AlSeBr7 (Pc): theory against experiment

Volume
- calculated, r2SCAN+rVV10: 33.45 Å³/atom
- expt.: 34.65 Å³/atom (diffraction)